Simulation summary

| Crystal | Space group | System | Theory | Result | measured |
|---|---|---|---|---|---|
| Ge₂Si | No. 44 | - | DFT (r2SCAN) | cell length a 3.952 Å; b-axis lattice constant 11.85 Å; c lattice constant 5.588 Å; crystal density 4.399 g/cc; average distance from each atom to its closest neighbor 2.408 Å | - |
| MgLa2SiO6 | I4/m | -1.2% biaxial strain in the (001) plane | DFT (r2SCAN) | cell length a 5.310 Å; c lattice constant 7.717 Å; crystal density 6.505 g/cc; average distance from each atom to its closest neighbor 1.959 Å; shortest Si–X distance (X in the first shell) 1.778 Å; maximum first-shell bond length around silicon 1.809 Å | - |
| InAlSb₂ | No. 156 | -1.5% biaxial strain in the (0001) plane | DFT (r2SCAN) | cell length a 4.419 Å; c lattice constant 7.456 Å; crystal density 5.074 g/cc; average distance from each atom to its closest neighbor 2.704 Å; shortest Sb–X distance (X in the first shell) 2.675 Å; maximum first-shell bond length around antimony 2.832 Å | - |
| dipotassium pentafluoroaluminate | No. 123 | - | DFT (r2SCAN) | cell length a 5.901 Å; c lattice constant 3.690 Å; crystal density 2.587 g/cc; average distance from each atom to its closest neighbor 2.048 Å | a = 5.97, c = 3.7 Å (Cs2MnF5 structure type, tetragonal, powder); K2AlF5 (K2AlF5-2, orthorhombic Pbcn): density = 2.959 g/cm³ (single crystal, 293 K, X-ray density, single-crystal X-ray diffraction) |
| Cs₂Cd₂SPo₂ | No. 12 | - | hybrid DFT (HSE06) | cell length a 15.06 Å; b-axis lattice constant 4.779 Å; c lattice constant 9.217 Å; crystal density 5.531 g/cc; average distance from each atom to its closest neighbor 2.905 Å; β angle of the conventional unit cell 121.6 deg | - |
| magnesium boronitride | No. 123 | - | hybrid DFT (HSE06) | cell length a 3.081 Å; c lattice constant 7.854 Å; crystal density 2.802 g/cc; average distance from each atom to its closest neighbor 1.748 Å; shortest B–X distance (X in the first shell) 1.337 Å; maximum first-shell bond length around boron 1.337 Å | Mg3BN3 (hexagonal, Mg3BN3(I), low-pressure phase, P63/mmc): density = 2.39 g/cm³ |
| Al₄PAs₂Sb | No. 111 | +2.4% uniaxial strain along [110] | DFT (r2SCAN) | cell length a 5.821 Å; c lattice constant 5.683 Å; crystal density 3.541 g/cc; average distance from each atom to its closest neighbor 2.460 Å; shortest Al–X distance (X in the first shell) 2.418 Å; maximum first-shell bond length around aluminum 2.616 Å | - |
| GaAl2N3 | Imm2 | - | DFT (PBEsol) | cell length a 3.127 Å; b-axis lattice constant 9.376 Å; c lattice constant 4.415 Å; crystal density 4.252 g/cc; average distance from each atom to its closest neighbor 1.901 Å | - |